DFT results

With rVV10, we obtain for the Bi_{Se} defect (site 2 of 2) in NbSe2 in P63/mmc (1 of 32 replaced) a mean density of states in a window of roughly ±0.4 eV centred on EF of 0.664 states/eV per atom.
With HSEsol, we obtain for AgAl in C2/m a mean density of states in a window of roughly ±0.4 eV centred on EF of 0.214 states/eV per atom.
Calculations on the neutral V_{Mg} defect (14-fold site) in Mg3Pd4Sb in R-3m (cell size N_atoms = 32) with HSE06 yield a mean density of states in a window of roughly ±0.4 eV centred on EF of 0.254 states/eV per atom.
Calculations on Cr2Al3 in P4132 with HSE12s yield a mean density of states in a window of roughly ±0.4 eV centred on EF of 0.510 states/eV per atom.
Calculations on a neutral O interstitial in Zr2Co2Al in P4/mbm (30-atom cell) with r²SCAN+rVV10 yield a mean density of states in a window of roughly ±0.4 eV centred on EF of 0.795 states/eV per atom.
Calculations on Pt4NiAu in P4/mmm with PBEsol yield a mean density of states in a window of roughly ±0.4 eV centred on EF of 1.235 states/eV per atom, a spin polarization near the Fermi level of -12.76 % and a largest single-site spin moment (m_max) of 0.694 Bohr magnetons.
With PBEsol, we obtain for Cd5S3Se2 in Immm a mean density of states in a window of roughly ±0.4 eV centred on EF of 0.248 states/eV per atom.
Calculations on AgGa2Se4 in P-42m with HSE06 yield a mean density of states in a window of roughly ±0.4 eV centred on EF of 0.378 states/eV per atom.
With r2SCAN, we obtain for the In_{Ga} defect in Ir3Ga2Al in P4/mmm (1 of 8 replaced) (remark: doubtful: the average over energy may be far from the value at the Fermi level itself, and can even change the other way) a mean density of states in a window of roughly ±0.4 eV centred on EF of 0.249 states/eV per atom.
Calculations on epsilon-Fe2N in P-31m with PBEsol yield a mean density of states in a window of roughly ±0.4 eV centred on EF of 1.026 states/eV per atom, a spin polarization near the Fermi level of -45.78 % and a largest single-site spin moment (m_max) of 1.349 Bohr magnetons. Measurements on Fe2N (Pbcn) find an ordered moment of 0.06 μB (for Fe, average moment per Fe).
Calculations on TaNb2Si2 in P4/mbm with r2SCAN yield a mean density of states in a window of roughly ±0.4 eV centred on EF of 0.508 states/eV per atom, a Hill shear modulus of 123.8 GPa, a polycrystalline Young's modulus (Hill) of 310.5 GPa, an elastic stiffness constant C11 of 369.7 GPa, an elastic stiffness constant C12 of 161.3 GPa and an elastic stiffness constant C13 of 131.7 GPa.
Calculations on the neutral Co_{Al} defect (next to 8 Al, 2 Co and 2 Ni) in Co5Ni2Al5 in C2 (cell size N_atoms = 36) with PBEsol yield a mean density of states in a window of roughly ±0.4 eV centred on EF of 0.999 states/eV per atom, a spin polarization near the Fermi level of -39.82 %, a total spin moment ms of the cell of 16.96 Bohr magnetons and a largest single-site spin moment (m_max) of 1.391 Bohr magnetons.
Calculations on V4MoRh5 in P4/mmm with r2SCAN yield a mean density of states in a window of roughly ±0.4 eV centred on EF of 0.963 states/eV per atom.
Calculations on the neutral V_{Ga} defect (5-fold site) in Y2AgCu4Ga3 in P-4m2 (cell size N_atoms = 30) with HSE06 yield a mean density of states in a window of roughly ±0.4 eV centred on EF of 0.431 states/eV per atom.
Calculations on the Au_{Al} defect in Ta4AlC3 in P63/mmc (25% Au-doped) with r²SCAN+SOC yield a mean density of states in a window of roughly ±0.4 eV centred on EF of 0.311 states/eV per atom.
Calculations on Mg3AgIn12 in P4/mmm with HISS yield a mean density of states in a window of roughly ±0.4 eV centred on EF of 0.326 states/eV per atom.
With r²SCAN+SOC, we obtain for the Ta_{Ni} defect in rhombohedral Ni3C (4.17% Ta-doped) a mean density of states in a window of roughly ±0.4 eV centred on EF of 0.562 states/eV per atom.
Calculations on the Ru_{Cr} defect in A15 Cr3Ir (1 of 24 replaced) with HSE06 yield a mean density of states in a window of roughly ±0.4 eV centred on EF of 0.756 states/eV per atom.
With LDA, we obtain for the Au_{Pd} defect (next to 3 Pb and 6 Yb) in YbPdPb in P-62m (16.7% Au-doped) (remark: doubtful) a mean density of states in a window of roughly ±0.4 eV centred on EF of 0.472 states/eV per atom.
Calculations on the neutral V_{Mg} defect (site 3 of 3) in Mg5Sc3 in Cmmm (cell size N_atoms = 32) with HSE06 yield a mean density of states in a window of roughly ±0.4 eV centred on EF of 0.690 states/eV per atom.
Calculations on TiClI2 in Ama2 with r2SCAN yield a mean density of states in a window of roughly ±0.4 eV centred on EF of 0.464 states/eV per atom, a spin polarization near the Fermi level of 93.59 % and a largest single-site spin moment (m_max) of 0.884 Bohr magnetons.
Calculations on the neutral V_{Sn} defect in HfRhSn in P-62c (cell size N_atoms = 36) with r²SCAN-L yield a mean density of states in a window of roughly ±0.4 eV centred on EF of 0.442 states/eV per atom.
With rVV10, we obtain for Pt3S4Te2 in C2/m a mean density of states in a window of roughly ±0.4 eV centred on EF of 0.288 states/eV per atom.
With HSE06, we obtain for the Ni_{Zn} defect in SrPtZn in P-6m2 (1 of 8 replaced) a mean density of states in a window of roughly ±0.4 eV centred on EF of 0.363 states/eV per atom.